Calculated properties

At the HSE06 level, Au₈Ag₃ in No. 12 ((001)-plane biaxial strain: -1.5%) shows a computed band gap of 0.00 eV.

According to LDA, UCo3 in R-3m (+4.5% biaxial strain in the (0001) plane, other dimensions held) has a computed band gap of 0.00 eV.

According to PET-OMat-S (machine-learned potential), Sc₃Ag₃VTe₈ in No. 166 has an energy of formation of -0.61 eV per atom.

According to PBEsol+D3(BJ), Na₃BrI₂ in No. 9 (remark: doubtful: it includes the strain energy of another functional's geometry) has an energy relative to the Imm2 order of -0.729 meV/atom.

At the r2SCAN50 level, ordered Mg₀.₅Zn₀.₅In₂Se₄ in No. 160 shows a computed band gap of 3.24 eV.

At the HSE06 level, A15 Nb3Pt in Pm-3n (-2% biaxial strain in the (110) plane) shows a volume of 16.7 Å³ per atom. When unstrained Nb3Pt (Pm-3n) is measured, the volume is 17.16 Å³/atom (diffraction).

At the PBEsol level, Zr₄InBi in No. 65 shows an energy of formation of -0.31 eV per atom.

According to r2SCAN, Be2Ge2P3Bi in C2 has a bulk modulus of 77 GPa.

At the MACE-MPA-0+D3(BJ) (machine-learned potential) level, Ba₂UNiO₆ in No. 225 shows a volume of 14.8 Å³ per atom.

At the PBEsol level, ZrIrAs in P4/nmm shows a density of states within about 0.2 eV of the Fermi level of 0.666 states/eV per atom.

At the r2SCAN level, Cu₅AuAg₂In₆Sn₂ in No. 42 ((010) plane strained biaxially by +2.4%, remaining dimensions unchanged) shows a mean distance to the nearest neighbour of 2.706 Å, a shortest distance from Ag to its first shell of neighbours of 2.704 Å and a longest distance from Ag to its first shell of neighbours of 3.216 Å.

At the DD-RSH-CAM level, aluminum tetraoxycarbide (Al₄CO₄) in No. 36 shows a computed smallest direct gap of 6.673 eV and a median energy of the optical transitions of 12.21 eV.

According to HSE06, Ag₇Zn₃ in No. 12 ((001)-plane biaxial strain: -1%) has a computed band gap of 0.00 eV.

At the r2SCAN+D3(BJ) level, Ta₄MoSe₁₀ in No. 8 shows a computed band gap of 0.00 eV.

According to rev-vdW-DF2, Sn₂Te₃ in No. 166 has a density of states within about 0.2 eV of the Fermi level of 0.546 states/eV per atom.

At the r2SCAN level, ordered Ba₁.₅Ca₀.₅RhO₄ in No. 164 shows a computed band gap of 0.35 eV.